First-principles data

WZrN$_{2}$ (R-3m), same cell size and shape as ZrTiN$_{2}$ | revPBE | mean density of states in a window of roughly ±0.2 eV centred on E$_{F}$ 0.453 states/eV per atom | average electron speed at the Fermi level 6.363 10⁵ m/s
GaZn$_{2}$Li$_{2}$Sb (Pm), (001)-plane biaxial strain: -1.2% | PBE | atomic volume 18.2 Å³/atom
Sn$_{2}$TiS$_{3}$Se$_{3}$ (P3m1), (0001)-plane biaxial strain: +2.4% | r2SCAN+rVV10 | directional harmonic mean hole mass ⟨1/m$_{h}$*⟩⁻¹ 0.631 mₑ
AlNbTiC (P-6m2), (0001)-plane biaxial strain: +0.5% | PW91 | mean density of states in a window of roughly ±0.2 eV centred on E$_{F}$ 0.355 states/eV per atom
Mo$_{2}$W$_{2}$Nb (Fmmm), uniaxial strain ∥ [100]: +1% | PBE | maximum distance from W to its first-shell neighbors 3.239 angstrom | average transverse strain -0.270 %
Cd3Zn3SSe5 (P3m1) | Stillinger-Weber (force field) | atomic volume 24.7 Å³/atom
hexagonal diamond Si | GFN1-xTB (tight binding) | theoretical direct band gap 0.865 eV; vs measured: Si (diamond structure, Fd-3m): smallest direct gap = 3.35 eV (at Gamma point)
delta3-MoN | PBE+rVV10L | atomic volume 10.1 Å³/atom; vs measured: volume = 10.01 Å³/atom (diffraction)
CuC$_{5}$N$_{3}$H$_{4}$S (P2$_{1}$) | PBE+D3 | atomic volume 11.5 Å³/atom; vs measured: volume = 12.08 Å³/atom (293 K, diffraction)
Fe$_{2}$CaO$_{4}$ (I4$_{1}$/amd) | PET-OMat-S (machine-learned potential) (remark: doubtful: it relaxed to a cell whose proportions differ from the given one's by over 8%) | Voigt–Reuss–Hill shear modulus 27.01 GPa | Young's modulus (Voigt–Reuss–Hill average) 76.18 GPa | polycrystalline Poisson's ratio ν (Hill average) 0.410 | longitudinal sound velocity v$_{l}$ (polycrystalline) 6.583 km/s | v$_{t}$ (polycrystal) 2.570 km/s | elastic Debye temperature θ$_{D}$ 373.6 K
TaWMoN3 (Amm2) | PET-MAD-S 1.6 (machine-learned potential) | Voigt–Reuss–Hill shear modulus 137.8 GPa | Young's modulus (Voigt–Reuss–Hill average) 355.9 GPa | polycrystalline Poisson's ratio ν (Hill average) 0.291 | longitudinal sound velocity v$_{l}$ (polycrystalline) 5.895 km/s | v$_{t}$ (polycrystal) 3.198 km/s | elastic Debye temperature θ$_{D}$ 487.8 K
Sn$_{3}$SiO$_{8}$ (C2) | SevenNet-l3i5 (machine-learned potential) | Voigt–Reuss–Hill shear modulus 41.70 GPa | Young's modulus (Voigt–Reuss–Hill average) 110.5 GPa | polycrystalline Poisson's ratio ν (Hill average) 0.324 | longitudinal sound velocity v$_{l}$ (polycrystalline) 5.505 km/s | v$_{t}$ (polycrystal) 2.807 km/s | elastic Debye temperature θ$_{D}$ 394.3 K
NiCdMg$_{4}$O$_{6}$ (P2/m) | PET-OMat-S (machine-learned potential) | atomic volume 10.3 Å³/atom
V$_{3}$Nb$_{3}$As$_{2}$ (R32), uniaxial strain ∥ [11-20]: +0.8% | PBE (remark: doubtful) | mean density of states in a window of roughly ±0.2 eV centred on E$_{F}$ 0.568 states/eV per atom
Na3AsP2H18 (P-3m1), -0.75% biaxial strain in the (10-10) plane | HSE06 | theoretical energy gap 0.91 eV
GaAl3O6 (R3), +1% uniaxial strain along [0001] | PET-MAD-S 1.6 (machine-learned potential) | atomic volume 8.9 Å³/atom
SnC5Si2 (Cm) | PET-OMat-S (machine-learned potential) | lowest q = 0 optical phonon frequency ν$_{opt}$ (minus sign if imaginary) 178.0 cm-1
KLi3H8N4 (I-4) | PET-MAD-S 1.6 (machine-learned potential) | enthalpy of formation -0.51 eV atom⁻¹
LiAgO (P4/mmm), at 2.5 gigapascals | PW91 | theoretical energy gap 0.00 eV
M'-type TaYO$_{4}$ | PBEsol | atomic volume 12.1 Å³/atom; vs measured: volume = 12.25 Å³/atom (diffraction)
AlGa$_{2}$In$_{2}$P$_{5}$ (R3m), at 0.5 gigapascals | PBE | atomic volume 22.9 Å³/atom
TlNaSb$_{2}$Se$_{4}$ (C2/m) | SevenNet-0 (machine-learned potential) (remark: without LO-TO splitting) | top zone-centre optical mode 164 cm-1
cubic MoNa$_{2}$O$_{4}$, (111)-plane biaxial strain: -0.75% | PBE | lowest q = 0 optical phonon frequency ν$_{opt}$ (minus sign if imaginary) 110.5 cm-1 | one-third of the trace of the high-frequency dielectric tensor 2.871 | long-wavelength index of refraction (isotropic average) 1.694 | linear birefringence (e-ray index minus o-ray index) 0.000; vs measured: unstrained MoNa2O4 (Fd-3m): refractive index = 1.714
Ni8GeSi7 (Pm) | GFN1-xTB (tight binding) (remark: doubtful: it relaxed to a cell whose proportions differ from the given one's by over 8%) | lowest q = 0 optical phonon frequency ν$_{opt}$ (minus sign if imaginary) 53.73 cm-1